Computed values

[r2SCAN meta-GGA] CdCu4O5 [I4/mmm, #139]: volume per atom = 10.2 Å³ per atom
[MACE-MPA-0 (machine-learned potential)] TaAg5Zn4 [P4/mmm]: volume per atom = 16.3 Å³ per atom
[PET-OMAD-S (machine-learned potential)] Y2NiPdAs2 [Pmc21, #26], uniaxial [010] strain of +0.8%: volume per atom = 18.7 Å³ per atom
[DFT (PBEsol)] Mg6RhPt5 [Cmmm, #65]: volume per atom = 15.2 Å³ per atom
[MACE-MPA-0 (machine-learned potential)] Ni7Sn3 [C2/m, #12]: volume per atom = 13.5 Å³ per atom
[SCAN] IrRhGe4 [P4/mmm, #123]: volume per atom = 16.7 Å³ per atom
[GAM] ZrMoSi [Pnma, #62]: volume per atom = 16.3 Å³ per atom
[MACE-MPA-0 (machine-learned potential)] Ti6Co5Ir [Immm, #71]: volume per atom = 13.6 Å³ per atom
[HSE06 hybrid DFT] YCu [Cmcm, #63]: volume per atom = 22.0 Å³ per atom
[PET-MAD-S 1.6 (machine-learned potential)] Cs2SiS3 [C2/m, #12]: volume per atom = 33.7 Å³ per atom
[rVV10] C7H7NO2S4 [P21/c, #14], at p = 3 GPa: volume per atom = 10.6 Å³ per atom; vs experimental value: C7H7NO2S4 (P21/c) at ambient pressure: volume 11.97 Å³/atom (100 K, diffraction)
[DFT-LDA] hcp Ru [P63/mmc], +0.8% biaxial strain in the (0001) plane: volume per atom = 13.2 Å³ per atom; vs experimental value: unstrained Ru (P63/mmc): volume 13.55 Å³/atom (diffraction)
[DFT (PBEsol)] chalcopyrite AgGaS2 [I-42d], +0.8% biaxial strain in the (110) plane: volume per atom = 21.1 Å³ per atom; vs experimental value: unstrained AgGaS2 (I-42d): volume 21.30 Å³/atom (diffraction)
[SOGGA11-X] YbI2 [Pnnm, #58]: volume per atom = 41.6 Å³ per atom
[DFT (PBEsol)] RuVMo2N2 [Amm2, #38]: volume per atom = 11.5 Å³ per atom
[r2SCAN meta-GGA] Ni3Ag2In [C2, #5]: volume per atom = 14.3 Å³ per atom
[r2SCAN meta-GGA] Nb3Ru4Ti [I4/mmm, #139]: volume per atom = 15.4 Å³ per atom
[DFT (PBEsol)] Ti3Se5 [C2/c, #15], uniaxial [010] strain of +2.4%: volume per atom = 20.0 Å³ per atom
[r2SCAN+rVV10] Nb2VSe4Te2 [P3m1, #156]: volume per atom = 24.2 Å³ per atom
[HSE06+D3(BJ)] C23H11F5Se2S2 [P-1, #2]: volume per atom = 11.9 Å³ per atom
[BEEF-vdW] C8H6N2O2Se4 [P-1, #2]: volume per atom = 15.2 Å³ per atom
[r2SCAN meta-GGA] cubic Mn3Ga [Fm-3m], +2% biaxial strain in the (111) plane (remark: doubtful): volume per atom = 15.1 Å³ per atom
[WC] In2GaP2As [Imm2]: volume per atom = 24.9 Å³ per atom
[MEAM (force field)] CoPd5 [R32, #155]: volume per atom = 14.0 Å³ per atom
[r2SCAN meta-GGA] Al3As2Sb [Immm, #71]: volume per atom = 20.0 Å³ per atom
[GFN1-xTB (tight binding)] Ga3Al2AsNP3 [C2221]: volume per atom = 19.9 Å³ per atom
[r2SCAN meta-GGA] MoTiSiC3 [P3m1, #156]: volume per atom = 12.1 Å³ per atom
[MACE-MPA-0 (machine-learned potential)] Fe5Ni6Ge [C2/m]: volume per atom = 11.5 Å³ per atom
[rev-vdW-DF2] SiF4 [I-43m, #217], at p = 2 GPa: volume per atom = 13.7 Å³ per atom
[r2SCAN meta-GGA] Nb2TaVGe4Sb4 [I4mm]: volume per atom = 18.7 Å³ per atom
[SevenNet-0 (machine-learned potential)] Mn3FeNi4 [I4/mmm] (remark: doubtful: it relaxed to a cell whose proportions differ from the given one's by over 8%): volume per atom = 12.2 Å³ per atom
[HSE06 hybrid DFT] tetragonal AgInSe2: volume per atom = 28.3 Å³ per atom; vs experimental value: volume 27.27 Å³/atom (diffraction)